Task: estimate the mBJ result for Sr3HfTi2O9 (P-3m1, No. 164) ((0001)-plane biaxial strain: +1.5%).
Answer: computed VBM–CBM gap 3.2 eV

Task: estimate the HSE06@PBE result for a 2D sheet of GaOCl (gallium oxychloride).
Answer: computed VBM–CBM gap 2.4 eV

Q: What does optB88-vdW give for ZrAg (Pm-3m, No. 221)?
A: The computed VBM–CBM gap is 0.0 eV.

Task: estimate the PBE0@PBE result for HgZn3S4 (P3m1, No. 156) ((10-10)-plane biaxial strain: -1%).
Answer: computed VBM–CBM gap 2.7 eV

Task: estimate the PBE0@PBE result for HfCl4 (hafnium tetrachloride) (P2/c, No. 13).
Answer: computed VBM–CBM gap 6.2 eV

Q: What does GGA-PBEsol give for anti-CdCl2-type cesium oxide (R-3m, No. 166) ((0001)-plane biaxial strain: -2.4%)?
A: The computed VBM–CBM gap is 1.0 eV.
In the lab, unstrained Cs2O (R-3m) shows an optical gap of 1.65 eV (an indirect edge, at 4.2 K, by optical absorption).

Task: estimate the optB88-vdW result for WTiMo2Te8 (Pmm2, No. 25).
Answer: computed VBM–CBM gap 0.0 eV

Q: What does HSE06@PBE give for CdAs2O6 (P-31m) (+1.5% biaxial strain in the (0001) plane)?
A: The computed VBM–CBM gap is 3.6 eV.